Calculated properties

When Ru₃CoCu₆Al₂ in Cm (uniaxial strain ∥ [010]: +3%) is calculated with PET-OMat-S (machine-learned potential), the cell volume per atom is 13 Å^3/atom.
When Pb3S2Te in P-3m1 (P3m1 order with 17% unlike pairs) is calculated with r2SCAN meta-GGA, the cell volume per atom is 29 Å^3/atom.
We ran GGA-PBEsol on Ta3TiO8 in I-42m and found that its cell volume per atom is 10 Å^3/atom.
When MoGa in R3̄m is calculated with MACE-MPA-0 (machine-learned potential), the cell volume per atom is 16 Å^3/atom.
We ran GGA-PBEsol on CaCoF₅ in Immm (remark: doubtful: it relaxed to a cell whose proportions differ from the given one's by over 8%) and found that its cell volume per atom is 14 Å^3/atom.
We ran HSE06 hybrid DFT on AgSbTe₂ in Cmmm and found that its cell volume per atom is 28 Å^3/atom. Experimentally, AgSbTe2 (P4/mmm) has a volume of 27.91 Å³/atom (293 K, diffraction).
When CsUO₃Br in P2₁/m is calculated with r2SCAN meta-GGA, the cell volume per atom is 24 Å^3/atom.
When SrMgCr2O8 in I-4m2 is calculated with LAK, the cell volume per atom is 14 Å^3/atom.
We ran HSE06 hybrid DFT on HfO2 in Pbcn and found that its cell volume per atom is 12 Å^3/atom. In the lab, HfO2 (P21/c) shows a volume of 11.53 Å³/atom (diffraction).
We ran GGA-PBEsol on CaScSn6 in P4/mmm and found that its cell volume per atom is 25 Å^3/atom.
We ran rev-vdW-DF2 on ZrGeO₄ in P4/nbm and found that its cell volume per atom is 10 Å^3/atom. As measured, ZrGeO4 (I41/a) has a volume of 10.41 Å³/atom (diffraction).
When Zn₆Te₅S in I222 is calculated with Stillinger-Weber (force field) (remark: doubtful: it relaxed to a cell whose proportions differ from the given one's by over 8%), the cell volume per atom is 26 Å^3/atom.
We ran PET-MAD-S 1.6 (machine-learned potential) on Sr2Cu3O5 in Immm and found that its cell volume per atom is 12 Å^3/atom.
When ScNiCuAl in P-3m1 is calculated with GGA-PBEsol, the cell volume per atom is 15 Å^3/atom.
When Co₈Pt in I4/mmm (uniaxial strain ∥ [110]: +1%) is calculated with GGA-PBEsol, the cell volume per atom is 11 Å^3/atom.
We ran GGA-PBEsol on GaAl5P6 in P31m (+1% uniaxial strain along [11-20]) and found that its cell volume per atom is 21 Å^3/atom.